Relaxed structures from a DFT study of Re on Al's site in LaAlO3 (R-3c)

They can include metastable forms and reference structures, such as a clean host or a free molecule. Learned potentials proposed many of the starting structures, and made any amorphous part.

A periodic cell (Al15La16O48Re, charge +4), relaxed in r2SCAN with forces of up to 0.19 eV/Å left:
80
Lattice="-5.3688 3.0997 8.7405 -5.3688 -3.0997 -8.7405 0 -6.1993 8.7405" pbc="T T T"
La -5.374 -3.097 -5.315
Al -2.684 -1.55 -4.37
O -5.263 -4.643 -3.281
O -6.755 -2.409 -3.278
O -4.076 -2.237 -3.271
Al -5.369 -3.099 -2.188
La -5.354 -6.041 -1.138
O -6.68 -3.94 -1.109
O -3.996 -3.82 -1.101
La -7.918 -1.644 -1.142
O -5.435 -1.56 -1.089
La -2.834 -1.613 -1.141
Al -2.686 -4.65 0.001
Al -5.37 0 0
Re -0.002 0 0.003
O -2.542 -3.04 1.041
O -5.178 -7.768 1.069
O -6.737 -5.562 1.054
O -4.069 -5.307 1.129
O -7.93 -3.108 1.111
La -5.37 -3.102 1.127
O -9.504 -0.914 1.077
O -4.094 -0.861 1.12
O -6.817 -0.676 1.061
O -1.408 -0.592 1.093
Al -5.369 -6.142 2.224
Al -8.004 -1.58 2.224
Al -2.737 -1.577 2.227
O -6.651 -7.115 3.222
O -1.264 -2.205 3.237
O -8.204 0.004 3.241
O -3.982 -6.865 3.293
La -2.707 -4.65 3.291
La -8.048 -4.631 3.292
O -5.537 -4.644 3.296
O -3.965 -2.481 3.274
O -9.325 -2.428 3.285
O -6.623 -2.201 3.285
La -5.355 -0.022 3.294
O -2.819 -0.022 3.302
Al -5.369 -3.1 4.374
Al -0.001 -3.1 4.371
Al -2.685 1.549 4.371
O -7.923 -6.177 5.438
O -5.203 -1.554 5.448
La -2.703 -1.569 5.447
La -5.388 -6.18 5.455
O -2.538 -6.204 5.5
O -9.476 -3.993 5.507
O -4.113 -4.005 5.455
O -1.415 -3.767 5.46
O -6.779 -3.723 5.466
La -8.025 -1.55 5.45
O -6.757 0.666 5.451
O -4.089 0.919 5.521
Al -8.005 -4.624 6.517
Al -2.733 -4.621 6.52
Al -5.37 -0.057 6.518
O -6.646 -5.339 7.622
La -5.369 -3.102 7.605
O -2.808 -3.092 7.631
O -6.669 -0.892 7.617
O -9.333 -5.61 7.651
O -3.921 -5.525 7.683
O -1.234 -5.286 7.667
O -8.197 -3.16 7.701
O -4.004 -0.636 7.691
O -5.558 1.568 7.675
Al -2.685 -1.55 8.741
O -5.3 -4.64 9.831
O -6.741 -2.379 9.839
O -4.061 -2.262 9.846
La -7.9 -4.585 9.883
La -2.815 -4.557 9.883
La -5.382 -0.159 9.889
Al -5.371 -3.099 10.928
O -6.662 -3.963 12.012
O -3.986 -3.793 12.019
O -5.478 -1.558 12.023
La -5.37 -3.099 14.057

A periodic cell (Al15La16O48Re, charge +2, atomic moments summing to 1.9 μB), relaxed in r2SCAN with forces of up to 0.22 eV/Å left:
80
Lattice="-5.3688 3.0997 8.7405 -5.3688 -3.0997 -8.7405 0 -6.1993 8.7405" pbc="T T T"
La -5.376 -3.08 -5.375
Al -2.685 -1.55 -4.369
O -5.242 -4.643 -3.283
O -6.758 -2.422 -3.279
O -4.077 -2.219 -3.26
Al -5.366 -3.102 -2.186
La -5.357 -6.089 -1.108
O -6.666 -3.97 -1.11
O -3.983 -3.796 -1.095
La -7.964 -1.628 -1.128
O -5.468 -1.562 -1.083
La -2.768 -1.597 -1.126
Al -2.686 -4.649 0.001
Al -5.37 0 0.001
Re -0.001 -0.001 0
O -2.513 -3.045 1.038
O -5.115 -7.692 1.137
O -6.755 -5.555 1.062
O -4.072 -5.256 1.144
O -7.898 -3.112 1.109
La -5.367 -3.103 1.12
O -9.477 -0.976 1.094
O -4.107 -0.883 1.116
O -6.809 -0.655 1.074
O -1.454 -0.555 1.156
Al -5.364 -6.159 2.214
Al -8.022 -1.57 2.212
Al -2.717 -1.563 2.212
O -6.658 -7.116 3.238
O -1.257 -2.197 3.245
O -8.23 0.009 3.247
O -3.971 -6.822 3.331
La -2.696 -4.652 3.286
La -8.05 -4.646 3.288
O -5.559 -4.645 3.297
O -9.311 -2.456 3.29
O -3.953 -2.491 3.265
O -6.624 -2.183 3.287
La -5.363 -0.005 3.288
O -2.849 -0.026 3.32
Al -5.369 -3.1 4.372
Al -0.001 -3.1 4.371
Al -2.685 1.549 4.371
O -7.893 -6.174 5.421
O -5.181 -1.554 5.445
O -6.769 0.621 5.411
La -5.382 -6.194 5.452
O -2.513 -6.209 5.496
O -9.482 -4.004 5.497
O -4.115 -4.019 5.455
O -6.786 -3.709 5.475
O -1.429 -3.742 5.452
La -2.693 -1.554 5.454
La -8.043 -1.55 5.455
O -4.082 0.916 5.503
Al -8.021 -4.636 6.529
Al -2.717 -4.629 6.531
Al -5.375 -0.041 6.528
O -9.283 -5.643 7.588
O -6.632 -5.318 7.625
La -5.375 -3.099 7.622
O -2.841 -3.088 7.634
O -6.667 -0.946 7.599
O -5.622 1.492 7.605
O -3.929 -5.548 7.667
O -1.262 -5.221 7.65
O -8.225 -3.155 7.705
O -3.985 -0.645 7.681
Al -2.685 -1.55 8.742
O -5.267 -4.637 9.825
O -6.755 -2.401 9.836
La -5.381 -0.107 9.849
La -7.959 -4.603 9.872
La -2.776 -4.572 9.87
O -4.074 -2.23 9.852
Al -5.374 -3.099 10.928
O -6.661 -3.979 12.004
O -3.982 -3.778 12.022
O -5.498 -1.557 12.025
La -5.367 -3.12 14.122

A periodic cell (Al15La16O48Re, atomic moments summing to 1.9 μB), relaxed in r2SCAN:
80
Lattice="-5.3688 3.0997 8.7405 -5.3688 -3.0997 -8.7405 0 -6.1993 8.7405" pbc="T T T"
La -5.378 -3.095 -5.552
Al -2.685 -1.55 -4.369
O -5.24 -4.639 -3.299
O -6.764 -2.423 -3.292
O -4.079 -2.209 -3.271
Al -5.368 -3.099 -2.214
La -5.361 -6.128 -1.09
O -6.661 -3.98 -1.122
O -3.976 -3.782 -1.104
La -7.996 -1.598 -1.086
O -5.488 -1.56 -1.095
La -2.752 -1.572 -1.089
Al -2.685 -4.649 0.001
Al -5.37 0 0.001
Re -0.001 -0.001 0.001
O -6.765 -5.575 1.041
O -2.511 -3.061 1.032
O -5.074 -7.612 1.096
O -7.84 -3.147 1.133
La -5.369 -3.102 1.109
O -9.423 -1.092 1.092
O -4.17 -0.92 1.141
O -6.81 -0.641 1.059
O -1.596 -0.571 1.119
O -4.075 -5.212 1.156
Al -5.363 -6.155 2.202
Al -8.022 -1.579 2.202
Al -2.725 -1.564 2.202
O -6.656 -7.137 3.216
O -1.24 -2.196 3.226
O -8.239 0.016 3.235
O -3.966 -6.796 3.337
La -8.074 -4.663 3.291
La -2.664 -4.66 3.293
O -5.594 -4.646 3.29
O -9.28 -2.488 3.318
O -3.934 -2.524 3.268
O -6.602 -2.145 3.287
La -5.37 0.025 3.289
O -2.881 -0.04 3.343
Al -5.369 -3.1 4.371
Al -0.001 -3.1 4.371
Al -2.685 1.549 4.371
O -7.859 -6.16 5.399
O -1.459 -3.712 5.424
La -8.077 -1.539 5.447
O -6.774 0.597 5.405
La -5.371 -6.224 5.454
O -2.501 -6.216 5.507
O -4.136 -4.055 5.454
O -9.499 -4.005 5.517
O -6.806 -3.675 5.473
O -5.146 -1.553 5.452
La -2.667 -1.537 5.452
O -4.083 0.939 5.527
Al -8.014 -4.636 6.541
Al -2.717 -4.622 6.54
Al -5.376 -0.044 6.54
O -9.143 -5.629 7.624
O -6.569 -5.281 7.601
La -5.368 -3.101 7.632
O -2.898 -3.053 7.609
O -6.663 -0.989 7.586
O -5.665 1.413 7.646
O -3.928 -5.562 7.683
O -1.317 -5.107 7.651
O -8.228 -3.139 7.71
O -3.975 -0.625 7.702
Al -2.685 -1.55 8.741
La -7.984 -4.628 9.832
O -5.25 -4.641 9.838
La -2.744 -4.602 9.828
O -6.762 -2.417 9.845
La -5.377 -0.071 9.833
O -4.078 -2.219 9.864
Al -5.371 -3.101 10.956
O -6.661 -3.989 12.015
O -3.976 -3.777 12.035
O -5.501 -1.561 12.042
La -5.362 -3.104 14.295

A periodic cell (Al15La16O48Re, charge -2), relaxed in r2SCAN with forces of up to 0.21 eV/Å left:
80
Lattice="-5.3688 3.0997 8.7405 -5.3688 -3.0997 -8.7405 0 -6.1993 8.7405" pbc="T T T"
La -5.381 -3.084 -5.652
Al -2.686 -1.55 -4.369
O -5.244 -4.659 -3.272
O -6.751 -2.422 -3.295
O -4.058 -2.226 -3.261
Al -5.358 -3.101 -2.202
La -5.37 -6.209 -1.051
O -6.66 -3.973 -1.109
O -3.972 -3.765 -1.082
La -8.059 -1.563 -1.052
O -5.496 -1.552 -1.102
La -2.659 -1.522 -1.032
Al -2.685 -4.648 0.001
Al -5.37 -0.002 0.002
Re -0.004 -0.004 0.009
O -6.766 -5.574 1.029
O -2.499 -3.066 1.04
La -5.363 -3.1 1.088
O -9.366 -1.161 1.097
O -6.802 -0.642 1.054
O -1.678 -0.552 1.148
O -5.076 -7.576 1.17
O -4.066 -5.192 1.181
O -7.816 -3.181 1.174
O -4.205 -0.936 1.164
Al -5.367 -6.137 2.22
Al -8.007 -1.584 2.213
Al -2.738 -1.567 2.214
O -6.673 -7.125 3.223
O -1.226 -2.175 3.225
O -8.251 0.037 3.211
La -8.096 -4.684 3.284
La -2.632 -4.669 3.283
O -5.625 -4.629 3.277
O -3.917 -2.542 3.28
O -6.589 -2.108 3.301
La -5.376 0.056 3.273
O -3.977 -6.757 3.387
O -9.256 -2.489 3.354
O -2.901 -0.045 3.364
Al -5.37 -3.1 4.372
Al -0.001 -3.099 4.371
Al -2.685 1.549 4.372
O -7.84 -6.156 5.382
O -4.152 -4.091 5.445
O -1.481 -3.714 5.39
O -6.762 0.557 5.354
La -5.364 -6.258 5.47
O -2.486 -6.238 5.53
O -9.513 -4.024 5.514
O -6.822 -3.658 5.467
O -5.112 -1.572 5.466
La -8.108 -1.529 5.464
La -2.635 -1.518 5.46
O -4.064 0.921 5.516
Al -8.005 -4.634 6.531
Al -2.731 -4.618 6.53
Al -5.371 -0.062 6.521
O -9.08 -5.642 7.594
O -6.54 -5.263 7.584
O -1.365 -5.053 7.638
O -2.921 -3.023 7.569
O -6.67 -1.002 7.564
O -5.658 1.385 7.563
O -3.94 -5.555 7.689
O -8.239 -3.132 7.704
La -5.376 -3.095 7.653
O -3.97 -0.624 7.712
Al -2.684 -1.551 8.741
La -8.083 -4.677 9.777
O -5.249 -4.647 9.844
La -2.683 -4.631 9.793
O -6.768 -2.435 9.826
La -5.368 0.007 9.794
O -4.078 -2.227 9.852
Al -5.38 -3.098 10.943
O -6.681 -3.974 12.001
O -3.988 -3.779 12.036
O -5.492 -1.541 12.015
La -5.356 -3.119 14.375

A periodic cell (Al15La16O48Re, charge -1, atomic moments summing to 1 μB), relaxed in r2SCAN:
80
Lattice="-5.3688 3.0997 8.7405 -5.3688 -3.0997 -8.7405 0 -6.1993 8.7405" pbc="T T T"
La -5.393 -3.091 -5.587
Al -2.685 -1.55 -4.369
O -5.233 -4.636 -3.296
O -6.755 -2.417 -3.29
O -4.065 -2.201 -3.261
Al -5.351 -3.089 -2.207
La -5.376 -6.141 -1.08
O -6.654 -3.976 -1.119
O -3.965 -3.768 -1.096
La -8.022 -1.605 -1.074
O -5.497 -1.556 -1.09
La -2.659 -1.529 -1.055
Al -2.685 -4.65 0.001
Al -5.37 0 0.001
Re -0.001 0 0.001
O -2.495 -3.057 1.032
O -5.129 -7.563 1.113
O -6.78 -5.551 1.051
O -7.827 -3.157 1.14
La -5.363 -3.094 1.099
O -9.41 -1.159 1.09
O -4.173 -0.923 1.147
O -6.81 -0.642 1.06
O -4.08 -5.195 1.164
O -1.598 -0.557 1.164
Al -5.374 -6.136 2.212
Al -8.021 -1.587 2.206
Al -2.726 -1.565 2.211
O -6.671 -7.127 3.221
O -1.236 -2.195 3.23
O -8.258 0.014 3.229
La -8.084 -4.673 3.288
La -2.652 -4.67 3.285
O -5.608 -4.64 3.296
O -9.271 -2.5 3.33
O -3.928 -2.537 3.267
O -6.597 -2.133 3.29
La -5.375 0.04 3.276
O -3.974 -6.785 3.352
O -2.889 -0.046 3.358
Al -5.369 -3.1 4.371
Al -0.001 -3.1 4.371
Al -2.685 1.549 4.371
O -7.853 -6.154 5.385
O -1.468 -3.7 5.412
O -5.132 -1.56 5.447
O -6.765 0.585 5.39
La -5.368 -6.239 5.464
O -2.482 -6.214 5.513
O -4.141 -4.067 5.452
O -9.504 -4.005 5.513
O -6.812 -3.662 5.475
La -8.087 -1.53 5.456
La -2.657 -1.526 5.453
O -4.069 0.928 5.521
Al -8.013 -4.635 6.531
Al -2.718 -4.613 6.537
Al -5.365 -0.063 6.53
O -9.141 -5.643 7.578
O -6.566 -5.278 7.594
La -5.374 -3.108 7.643
O -2.91 -3.042 7.602
O -6.659 -1.005 7.578
O -5.61 1.364 7.63
O -3.929 -5.559 7.682
O -1.329 -5.041 7.653
O -8.243 -3.143 7.71
O -3.959 -0.649 7.691
Al -2.685 -1.55 8.742
La -8.078 -4.67 9.798
O -5.241 -4.644 9.833
La -2.717 -4.595 9.817
O -6.774 -2.431 9.837
La -5.362 -0.059 9.823
O -4.085 -2.224 9.862
Al -5.388 -3.111 10.949
O -6.674 -3.998 12.004
O -3.985 -3.782 12.034
O -5.506 -1.565 12.038
La -5.348 -3.109 14.33

A periodic cell (Al15La16O48Re, charge +1, atomic moments summing to 2.9 μB), relaxed in r2SCAN with forces of up to 0.16 eV/Å left:
80
Lattice="-5.3688 3.0997 8.7405 -5.3688 -3.0997 -8.7405 0 -6.1993 8.7405" pbc="T T T"
La -5.369 -3.098 -5.413
Al -2.685 -1.55 -4.369
O -5.236 -4.637 -3.289
O -6.76 -2.422 -3.283
O -4.079 -2.21 -3.257
Al -5.369 -3.1 -2.188
La -5.363 -6.118 -1.11
O -6.666 -3.982 -1.118
O -3.981 -3.785 -1.091
La -7.988 -1.601 -1.103
O -5.49 -1.562 -1.083
La -2.763 -1.577 -1.107
Al -2.685 -4.65 0.001
Al -5.37 0 0.001
Re -0.001 0 0.001
O -2.51 -3.055 1.04
O -5.093 -7.67 1.122
O -6.756 -5.57 1.05
O -7.867 -3.125 1.115
La -5.371 -3.101 1.109
O -9.455 -1.029 1.129
O -4.131 -0.898 1.123
O -6.803 -0.643 1.079
O -4.072 -5.241 1.152
O -1.514 -0.56 1.174
Al -5.364 -6.165 2.208
Al -8.026 -1.573 2.209
Al -2.716 -1.561 2.21
O -6.656 -7.139 3.222
O -3.972 -6.818 3.331
O -5.574 -4.652 3.295
La -2.68 -4.654 3.29
La -8.06 -4.648 3.283
O -9.299 -2.477 3.304
O -3.95 -2.507 3.26
O -6.618 -2.171 3.29
O -1.254 -2.2 3.251
O -8.231 0.008 3.257
La -5.368 0.006 3.284
O -2.874 -0.037 3.344
Al -5.37 -3.1 4.371
Al -0.001 -3.1 4.371
Al -2.685 1.55 4.371
O -7.865 -6.163 5.398
O -1.441 -3.724 5.439
O -5.165 -1.548 5.447
O -6.768 0.618 5.411
La -5.37 -6.204 5.459
O -2.508 -6.207 5.485
O -9.485 -4.001 5.492
O -4.121 -4.029 5.452
O -6.789 -3.692 5.482
La -2.679 -1.552 5.459
La -8.06 -1.546 5.452
O -4.082 0.938 5.521
Al -8.023 -4.639 6.532
Al -2.713 -4.627 6.533
Al -5.375 -0.035 6.534
O -9.225 -5.639 7.568
O -6.609 -5.302 7.619
O -1.284 -5.171 7.614
La -5.369 -3.101 7.633
O -2.873 -3.075 7.627
O -6.666 -0.959 7.591
O -5.646 1.47 7.62
O -3.936 -5.558 7.664
O -8.229 -3.145 7.702
O -3.984 -0.63 7.692
Al -2.685 -1.55 8.741
La -7.977 -4.623 9.85
O -5.249 -4.637 9.825
La -2.751 -4.599 9.846
O -6.758 -2.414 9.833
O -4.073 -2.218 9.86
La -5.376 -0.08 9.852
Al -5.37 -3.1 10.931
O -6.661 -3.989 11.999
O -3.979 -3.778 12.026
O -5.504 -1.563 12.032
La -5.37 -3.103 14.158

A periodic cell (Al15La16O48Re, charge +3, atomic moments summing to 1 μB), relaxed in r2SCAN with forces of up to 0.11 eV/Å left:
80
Lattice="-5.3688 3.0997 8.7405 -5.3688 -3.0997 -8.7405 0 -6.1993 8.7405" pbc="T T T"
La -5.36 -3.09 -5.339
Al -2.686 -1.55 -4.369
O -5.255 -4.64 -3.284
O -6.755 -2.409 -3.277
O -4.077 -2.226 -3.263
Al -5.368 -3.101 -2.186
La -5.367 -6.064 -1.13
O -6.675 -3.953 -1.112
O -3.988 -3.807 -1.096
La -7.942 -1.641 -1.123
O -5.456 -1.563 -1.082
La -2.808 -1.602 -1.144
Al -2.686 -4.65 0.001
Al -5.37 0 0.001
Re -0.001 0 0.001
O -2.523 -3.035 1.036
O -5.152 -7.736 1.107
O -6.746 -5.556 1.057
O -4.071 -5.282 1.138
O -7.906 -3.115 1.111
La -5.371 -3.102 1.123
O -9.482 -0.973 1.095
O -4.085 -0.864 1.114
O -6.801 -0.668 1.076
O -1.401 -0.571 1.113
Al -5.368 -6.155 2.217
Al -8.017 -1.575 2.216
Al -2.726 -1.572 2.222
O -6.655 -7.119 3.227
O -1.254 -2.198 3.233
O -3.978 -6.847 3.31
La -2.698 -4.655 3.295
La -8.047 -4.636 3.288
O -5.546 -4.649 3.297
O -3.959 -2.486 3.266
O -9.312 -2.45 3.295
O -6.623 -2.194 3.286
O -8.209 0.004 3.253
La -5.36 -0.012 3.29
O -2.825 -0.028 3.31
Al -5.37 -3.1 4.372
Al 0 -3.1 4.371
Al -2.686 1.55 4.371
O -7.913 -6.173 5.433
O -1.427 -3.75 5.447
O -5.194 -1.551 5.445
La -8.042 -1.546 5.448
O -6.762 0.647 5.432
La -5.378 -6.187 5.454
O -2.53 -6.204 5.489
O -9.485 -4.002 5.51
O -4.115 -4.006 5.456
O -6.781 -3.713 5.477
La -2.693 -1.566 5.452
O -4.084 0.92 5.517
Al -8.013 -4.628 6.521
Al -2.723 -4.625 6.526
Al -5.371 -0.044 6.525
O -9.339 -5.628 7.629
O -6.654 -5.337 7.628
O -1.258 -5.227 7.648
La -5.367 -3.099 7.617
O -2.831 -3.086 7.631
O -6.668 -0.918 7.605
O -5.587 1.536 7.636
O -3.937 -5.533 7.667
O -8.216 -3.165 7.707
O -3.994 -0.645 7.686
Al -2.685 -1.55 8.741
O -5.283 -4.636 9.824
O -6.75 -2.392 9.838
La -7.932 -4.599 9.885
La -2.797 -4.56 9.867
O -4.065 -2.247 9.853
La -5.371 -0.134 9.872
Al -5.372 -3.099 10.928
O -6.663 -3.973 12.004
O -3.984 -3.79 12.019
O -5.485 -1.56 12.026
La -5.38 -3.11 14.081

A periodic cell (Al15La16O48Re, charge -2), relaxed in r2SCAN with forces of up to 0.11 eV/Å left:
80
Lattice="-5.3688 3.0997 8.7405 -5.3688 -3.0997 -8.7405 0 -6.1993 8.7405" pbc="T T T"
La -5.379 -3.095 -5.599
O -5.244 -4.641 -3.308
O -6.758 -2.42 -3.303
O -4.074 -2.217 -3.284
Al -5.364 -3.1 -2.211
La -5.373 -6.204 -1.066
O -6.659 -3.981 -1.127
O -3.973 -3.776 -1.108
La -8.045 -1.568 -1.064
O -5.49 -1.56 -1.102
La -2.683 -1.534 -1.065
O -6.777 -5.568 1.029
O -2.503 -3.072 1.017
O -6.797 -0.634 1.045
O -5.081 -7.591 1.118
O -7.829 -3.153 1.135
La -5.366 -3.102 1.077
O -9.401 -1.095 1.11
O -4.178 -0.928 1.137
O -1.611 -0.58 1.128
O -4.078 -5.195 1.158
Al -5.365 -6.148 2.199
Al -8.015 -1.578 2.196
Al -2.725 -1.567 2.194
O -6.656 -7.146 3.204
O -3.921 -2.552 3.245
O -1.23 -2.188 3.213
O -8.247 0.02 3.224
O -3.969 -6.778 3.349
La -8.103 -4.683 3.271
La -2.631 -4.678 3.27
O -5.625 -4.642 3.272
O -9.261 -2.493 3.332
O -6.583 -2.121 3.267
La -5.372 0.063 3.267
O -2.896 -0.051 3.352
Al -5.368 -3.098 4.35
O -7.834 -6.145 5.357
O -4.152 -4.076 5.424
O -1.479 -3.705 5.387
O -6.815 -3.645 5.448
O -5.112 -1.556 5.422
La -8.1 -1.531 5.449
La -2.645 -1.519 5.448
O -6.77 0.569 5.365
La -5.361 -6.25 5.454
O -2.497 -6.221 5.511
O -9.505 -4.009 5.522
O -4.076 0.944 5.53
Al -7.982 -4.621 6.518
Al -2.746 -4.604 6.518
Al -5.377 -0.078 6.516
O -6.672 -1.048 7.536
O -8.98 -5.623 7.638
O -6.51 -5.258 7.552
La -5.369 -3.1 7.647
O -2.939 -3.012 7.558
O -3.944 -5.556 7.666
O -1.421 -4.997 7.674
O -8.227 -3.135 7.7
O -3.971 -0.634 7.689
O -5.715 1.278 7.657
Al -5.362 -6.195 8.725
Al -8.054 -1.558 8.725
Al -2.691 -1.546 8.726
La -8.058 -4.669 9.782
O -5.24 -4.642 9.826
La -2.684 -4.639 9.788
O -6.767 -2.425 9.829
O -4.082 -2.212 9.849
La -5.37 0.005 9.79
Al -5.373 -3.101 10.947
O -6.674 -3.991 11.989
O -3.967 -3.785 12.011
O -5.496 -1.548 12.016
Al -8.046 -4.648 13.102
Al -2.688 -4.646 13.101
Al -5.369 -0.007 13.103
La -5.357 -3.106 14.474
Re -5.366 -3.094 17.384

A periodic cell (Al39La40O120Re, charge +4), relaxed in r2SCAN:
200
Lattice="-2.6844 -4.6495 13.1107 8.0532 7.7492 8.7405 -13.4219 1.5498 4.3702" pbc="T T T"
Re 0 0 0.001
O -1.258 2.166 3.239
O -2.829 -0.009 3.268
O 1.406 2.446 3.258
La -0.002 0 3.454
Al -2.69 1.545 4.373
Al -8.053 1.553 4.369
O -9.514 0.899 5.438
O -2.523 3.1 5.443
O 2.823 3.101 5.447
O -1.415 0.64 5.467
O -6.802 0.651 5.473
O -4.104 0.9 5.459
O 1.259 0.9 5.459
O -7.941 3.105 5.466
La -5.371 3.097 5.466
La -0.007 3.117 5.489
Al 2.658 4.632 6.544
Al -10.685 -0.031 6.598
Al -5.37 -0.002 6.556
Al 0 0 6.589
Al -2.685 4.649 6.556
O -3.948 -0.656 7.649
O -5.514 1.542 7.65
La -2.689 1.549 7.642
O -10.912 1.552 7.612
O -3.952 3.735 7.63
O -9.326 3.752 7.639
O 1.405 3.751 7.64
O -6.637 3.99 7.649
O 4.083 3.976 7.642
La 5.213 6.124 7.593
O -6.632 -0.908 7.652
O -1.26 -0.917 7.667
O -9.303 -0.64 7.655
La -8.025 1.546 7.663
O -0.15 1.548 7.654
O -1.274 4.001 7.652
Al -8.053 -1.55 8.742
Al -2.683 -1.55 8.745
Al -10.743 3.103 8.739
Al -5.359 3.094 8.732
Al 0.001 3.1 8.739
O -4.098 -2.207 9.85
O -13.278 0.007 9.831
O -7.9 -0.001 9.836
La -5.377 0.012 9.816
O -2.538 -0.003 9.847
La 0.02 0.032 9.82
O -9.469 2.196 9.817
O -4.091 2.196 9.82
O 1.283 2.209 9.825
O -6.776 2.446 9.836
O -1.404 2.447 9.838
La -8.058 4.628 9.821
O -5.201 4.637 9.818
La -2.667 4.628 9.805
O 0.142 4.646 9.834
La 2.661 4.628 9.844
O -1.411 6.854 9.841
O 3.972 6.851 9.837
O 1.279 7.089 9.824
O 6.643 7.156 9.822
O -1.431 -2.477 9.874
La -10.721 -0.005 9.855
Al -5.421 -3.069 10.885
Al -8.052 1.549 10.926
Al 2.684 1.549 10.926
Al -2.684 1.583 10.915
Al -5.367 6.135 10.881
Al 0.028 6.184 10.913
Al 5.313 6.165 10.97
O -3.908 -3.728 12.034
O -5.498 -1.562 12.018
O -0.171 -1.589 12.047
La -13.4 -1.543 11.999
O -10.876 -1.549 12.023
La -8.069 -1.532 12.008
La -2.669 -1.376 11.964
O -9.323 0.649 12.009
O 1.395 0.632 12
O -3.964 0.68 12.017
O -11.999 0.905 12.013
O -6.641 0.891 12.028
O -1.292 0.884 12.025
La -10.73 3.102 12.019
O -8.195 3.097 12.02
La -5.371 3.069 12.005
O -2.832 3.122 12.005
La 0 3.1 12.024
O 2.525 3.083 12.03
O -6.634 5.307 12.01
O -1.283 5.331 12.016
O 4.093 5.268 12.025
O 1.413 5.536 12.019
O -3.979 5.588 12.043
La -2.542 7.651 11.959
O -0.115 7.748 12.01
La 2.661 7.745 12.038
O -5.559 7.774 12.04
Al -10.731 0.013 13.11
Al -5.369 -0.001 13.113
Al -0.001 0.006 13.117
Al -8.052 4.644 13.107
Al 2.679 4.636 13.113
Al -2.683 4.651 13.11
La -10.714 -3.097 14.185
O -7.937 -3.099 14.214
O -2.494 -3.125 14.183
O -9.466 -0.887 14.204
O -4.073 -0.939 14.181
O -6.77 -0.682 14.207
O -1.419 -0.658 14.213
O -12.146 -0.619 14.199
La -8.052 1.55 14.199
O -5.22 1.527 14.219
La 2.675 1.547 14.204
O -10.577 1.566 14.193
La -2.681 1.58 14.219
O 0.142 1.553 14.203
O 3.946 3.744 14.209
O -6.761 3.766 14.198
O -1.411 3.758 14.196
O -9.448 4.018 14.223
O -4.088 3.97 14.207
O 1.27 4 14.214
O -7.883 6.239 14.176
O -2.555 6.212 14.206
La 0.017 6.182 14.217
O 2.823 6.198 14.2
La 5.348 6.191 14.225
O -4.145 8.377 14.19
La -5.509 -3.003 14.266
La -5.385 6.026 14.259
Al -13.366 -1.516 15.253
Al -8.081 -1.535 15.31
Al -2.686 -1.486 15.342
Al -5.369 3.067 15.309
Al -0.001 3.101 15.297
O -14.695 -2.507 16.402
O -9.331 -2.439 16.399
O -12.025 -2.202 16.386
O -6.642 -2.205 16.382
La -10.714 0.021 16.378
O -8.194 0.004 16.389
La -5.387 0.023 16.417
O -2.852 0.013 16.405
La 0.003 0.021 16.401
O -6.649 2.202 16.385
O -1.277 2.204 16.388
O -9.336 2.44 16.398
O -3.962 2.454 16.403
O 1.417 2.453 16.406
La -8.074 4.617 16.402
La -2.675 4.638 16.408
O 5.225 4.642 16.392
O -5.515 4.653 16.377
O -0.152 4.651 16.388
La 2.667 4.654 16.367
O -3.955 6.857 16.373
O -6.623 7.126 16.35
Al -8.055 1.55 17.484
Al 2.69 1.546 17.484
Al -2.694 1.556 17.491
Al -5.37 6.199 17.478
La -13.266 -1.474 18.631
O -6.779 0.649 18.571
O -12.136 0.674 18.581
O -1.417 0.659 18.574
O -9.458 0.899 18.584
O -4.102 0.914 18.593
O 1.273 0.898 18.584
O -7.904 3.102 18.569
La -5.364 3.1 18.581
O -2.538 3.108 18.573
La -0.029 3.104 18.559
O 2.858 3.098 18.611
O -4.105 5.305 18.574
O 1.25 5.289 18.568
O -6.793 5.566 18.557
O -1.421 5.557 18.571
Al -8.053 4.649 19.634
Al -10.711 0.017 19.679
Al -2.683 4.651 19.667
La -8.048 1.532 20.734
O -10.876 1.548 20.776
O -5.531 1.549 20.78
O -0.112 1.545 20.756
La -2.682 1.553 20.756
O -9.313 3.749 20.764
O -3.949 3.749 20.764
O 1.461 3.751 20.786
O -6.638 4.009 20.757
O -1.25 3.999 20.75
Al -5.363 3.104 21.85
Al 0 3.096 21.855
La -8.051 4.649 22.769
O -9.46 2.203 22.965
O -6.794 2.483 22.985
O -5.224 4.658 22.955
